Q: What does DD-r²SCANH give for alpha-Zn3V2O8?
A: The theoretical width of the largest electronic gap close to E_F is 5.070 eV and the theoretical energy gap between occupied and unoccupied states is 5.070 eV.
As measured, it has a band gap of 2.96 eV (powder, UV-vis absorption edge with integrating sphere).

Task: estimate the HSE06 result for a neutral Br vacancy in RbO4Br in Pnma (48 atoms per supercell).
Answer: theoretical width of the largest electronic gap close to E_F 1.815 eV, theoretical energy gap between occupied and unoccupied states 1.273 eV, cell spin magnetic moment 3 μB and largest atomic spin magnetic moment 0.584 μB

Q: What does HSE06+D3(BJ) give for substitutional Al on the Ga site (site 3 of 4) in Ga4TeSe3 in Pmn2_1 (substituted fraction x = 1/16)?
A: The theoretical width of the largest electronic gap close to E_F is 1.442 eV and the theoretical energy gap between occupied and unoccupied states is 1.442 eV.

Task: estimate the r²SCAN result for SnHg3Se4 in I-42m.
Answer: theoretical width of the largest electronic gap close to E_F 0.296 eV and theoretical energy gap between occupied and unoccupied states 0.296 eV

Q: What does LDA give for substitutional Ga on the Y site in YAlN2 in Pna2_1 (substituted fraction x = 1/8)?
A: The theoretical width of the largest electronic gap close to E_F is 2.700 eV and the theoretical energy gap between occupied and unoccupied states is 2.700 eV.

Task: estimate the HSE06 result for neutral interstitial Au in ScAuO3 in Cmmm (30 atoms per supercell).
Answer: theoretical width of the largest electronic gap close to E_F 0.254 eV, theoretical energy gap between occupied and unoccupied states 0.000 eV, cell spin magnetic moment 1 μB and largest atomic spin magnetic moment 0.268 μB

Task: estimate the r²SCAN result for substitutional S on the As site in Ga6P4AsSb in Pm (substituted fraction x = 1/4).
Answer: theoretical width of the largest electronic gap close to E_F 0.828 eV and theoretical energy gap between occupied and unoccupied states 0.000 eV

Task: estimate the r²SCAN result for substitutional Sb on the Mg site in MgCd2Hg2S5 in I-4m2 (substituted fraction x = 1/5).
Answer: theoretical width of the largest electronic gap close to E_F 0.868 eV and theoretical energy gap between occupied and unoccupied states 0.000 eV

Q: What does GW (G0W0 from r²SCAN) give for a neutral Cr vacancy in Na2CrO4 in I-42m (28 atoms per supercell)?
A: The theoretical width of the largest electronic gap close to E_F is 5.528 eV and the theoretical energy gap between occupied and unoccupied states is 5.528 eV.

Task: estimate the GW (G0W0 from r²SCAN) result for a neutral S vacancy (site 3 of 3) in Hg2Zn2S3Se in Pm (32-atom cell).
Answer: theoretical width of the largest electronic gap close to E_F 2.061 eV and theoretical energy gap between occupied and unoccupied states 2.061 eV

Q: What does r²SCAN+D3(BJ) give for substitutional Bi on the Se site (site 2 of 4) in Mg3Cd3S2Se4 in Cm (substituted fraction x = 1/12)?
A: The theoretical width of the largest electronic gap close to E_F is 0.968 eV and the theoretical energy gap between occupied and unoccupied states is 0.000 eV.

Q: What does HSE06 give for MgVO3 in Cmcm (remark: doubtful)?
A: The theoretical width of the largest electronic gap close to E_F is 4.025 eV.